Simulation summary

compound & space group & system & lab value & theory & result \\
\hline
Ag$_3$Sn & - & slab model of the (100) surface, roughly 7 angstroms thick & - & PBEsol & a-axis length 5.146 Å; b-axis lattice constant 5.918 Å; mean nearest-neighbour (NN) spacing 2.912 Å; thickness excluding van der Waals radii 4.998 Å \\
orthorhombic MgSiN2 & Pna21 & O substituting for N (site 1 of 2), 12.5% O & - & PBE & a-axis length 5.526 Å; b-axis lattice constant 6.473 Å; unit-cell edge length c 5.027 Å; doped-site bond distance d$_{avg}$, averaged over the 2 nearest neighbours 1.828 Å; relative change in volume per atom 3.516 % \\
MoVS$_2$Se$_2$ & No. 187 & $\mathrm{Cl_{S}}$, 25% Cl-doped & - & PBE+D3(BJ) & a-axis length 3.208 Å; unit-cell edge length c 12.23 Å; doped-site bond distance d$_{avg}$, averaged over the 3 nearest neighbours 2.412 Å; relative change in volume per atom 1.312 % \\
GeC & - & 2D form & - & PBE & a-axis length 3.255 Å; mean nearest-neighbour (NN) spacing 1.879 Å; thickness excluding van der Waals radii 0.000 Å; mean nearest-neighbour (NN) distance of germanium for a coordination number of 3 1.879 Å \\
Ti$_3$VO$_8$ & No. 65 & - & - & PBEsol & a-axis length 6.461 Å; b-axis lattice constant 6.494 Å; unit-cell edge length c 5.828 Å \\
CaPd$_2$As$_2$ & No. 139 & - & a = 4.282, c = 10.088 Å (ThCr2Si2-type, collapsed tetragonal, powder XRD) & r2SCAN & a-axis length 4.302 Å; unit-cell edge length c 10.25 Å; density ρ 7.053 g/cm3; mean nearest-neighbour (NN) spacing 2.650 Å; minimum nearest-neighbour distance 2.455 Å \\
Mg₄SSeTe₂ & Amm2 & - & - & PBEsol & a-axis length 8.651 Å; b-axis lattice constant 8.665 Å; unit-cell edge length c 12.17 Å \\
Sc$_3$Al$_2$N$_5$ & No. 139 & $\mathrm{O_{N}}$ (next to 4 Al and 2 Sc), 20% O-doped & - & PBEsol & a-axis length 3.102 Å; unit-cell edge length c 21.47 Å; doped-site bond distance d$_{avg}$, averaged over the 6 nearest neighbours 2.203 Å; relative change in volume per atom 1.186 % \\